Computed values

PET-OMAD-S (machine-learned potential) gives AuSScTe [#160] an elastic constant C11 of 63.39 GPa, an elastic constant C12 of 71.50 GPa, an elastic constant C13 of 24.46 GPa, an elastic constant C33 of 53.57 GPa and an elastic constant C44 of -7.23 GPa.
revPBE predicts that HfSe2 [#137] has a volume of 24.3 Å³/atom.
PBEsol gives CdMgTe6Zn4 [#5] a volume of 29.8 Å³/atom.
MEAM (force field) predicts that CuAu-I-type MnNi has a volume of 11.7 Å³/atom. As measured, MnNi (P4/mmm) has a volume of 11.89 Å³/atom (diffraction).
MACE-MPA-0 (machine-learned potential) predicts that K2NiF4-type Ca2GeO4 [I4/mmm] has an energy relative to the P21/c structure of 108.4 meV/atom.
PBE predicts that C3Nb3Y [#187] (+1.5% biaxial strain in the (0001) plane) has a density of states within about 0.2 eV of the Fermi level of 1.013 states/eV per atom, an energy relative to the unstrained cell of 6.388 meV/atom and a mean in-plane stress, positive in tension of 1.813 GPa.
PBE+D3(BJ) predicts that Sb2Te3 [#62] has a volume of 31.6 Å³/atom. In experiments on Sb2Te3 (R-3m), the volume is 31.24 Å³/atom (diffraction).
PBEsol gives KLaTe2 [#166] (-2% uniaxial strain along [1-100]) a static dielectric constant of 13.1.
LAK predicts that GeSiO4 [P-6m2] (at 4 GPa) (remark: doubtful) has a hole mass (harmonic mean over directions) of 2.475 m_e.
r²SCAN predicts that MoNbO4 [#12] (+2.4% biaxial strain in the (010) plane, other dimensions held) has a density of states within about 0.4 eV of the Fermi level of 0.258 states/eV per atom, an energy relative to the unstrained cell of 0.041 meV/atom and a mean in-plane stress, positive in tension of 3.060 GPa.
PBEsol predicts that HgNb [#51] (on the lattice of NbRh) has a theoretical band gap of 0.00 eV.
PBE predicts that theta-CuGa2 [P4/mmm] has a lattice constant a of 2.857 Å, a lattice constant c of 5.870 Å, a density of 7.034 g/cm³ and a mean distance to the nearest neighbour of 2.564 Å. In the lab, it shows a = 2.83, c = 5.84 Å (tetragonal, 3-atom cell).